DFT results

Q: What does GGA-PBEsol give for ordered In$_{0.5}$Al$_{0.5}$N (P3m1) (biaxially strained by -1% in the (0001) plane) (remark: doubtful)?
A: The mean electronic relative permittivity is 6.370.

Task: estimate the r²SCAN result for tungsten triselenide (WSe$_{3}$) (Pm$\bar{3}$m).
Answer: density of states within about 0.2 eV of the Fermi level 0.654 states/eV per atom

Task: estimate the PW91 result for BiPd (P6$_{3}$/mmc) (ε_[1$\bar{1}$00] = +2.4%, uniaxial).
Answer: volume 24 Å³/atom
In the lab, unstrained BiPd (P63/mmc) shows a volume of 22.04 Å³/atom (diffraction).

Task: estimate the PET-MAD-S 1.6 (machine-learned potential) result for Sc$_{4}$CN$_{3}$ (Pm$\bar{3}$m) (remark: without LO-TO splitting).
Answer: top optical phonon 529 cm-1

Q: What does PET-OMat-S (machine-learned potential) give for SrSi2 (P-3m1)?
A: The lowest optical phonon at the zone centre (negative if imaginary) is 152.9 cm⁻¹.

Task: estimate the GGA-PBE result for sudburyite (palladium monoantimonide) (initial symmetry P63/mmc).
Answer: bulk modulus 105 GPa

Q: What does GGA-PBE give for Ba$_{2}$HfTaO$_{6}$ (P4/mmm) (remark: doubtful: the k-mesh, or the interpolation on it, may be too coarse)?
A: The density of states within about 0.2 eV of the Fermi level is 0.202 states/eV per atom.

Task: estimate the GGA-PBE result for Mg$_{4}$HfSnSi$_{2}$N$_{8}$ (P1).
Answer: volume 12 Å³/atom

Task: estimate the TPSS result for Nb$_{2}$MoRu$_{9}$ (P4/mmm) (external pressure of 2 GPa).
Answer: computed band gap 0.0 eV

Task: estimate the LDA result for PbCdTe2 (R-3m).
Answer: energy of formation -0.3 eV/atom

Q: What does GGA-PBEsol give for a sheet of Bi5SbS9 (+3% biaxial strain in its plane)?
A: The ionization energy is 6.2 eV.

Q: What does revPBE give for Ge2SSe (R-3m)?
A: The computed smallest direct gap is 0.150 eV.
In experiments on Ge2SSe (alloy, Pnma), the smallest direct gap is 1.38 eV (polarised absorption and photoreflectance).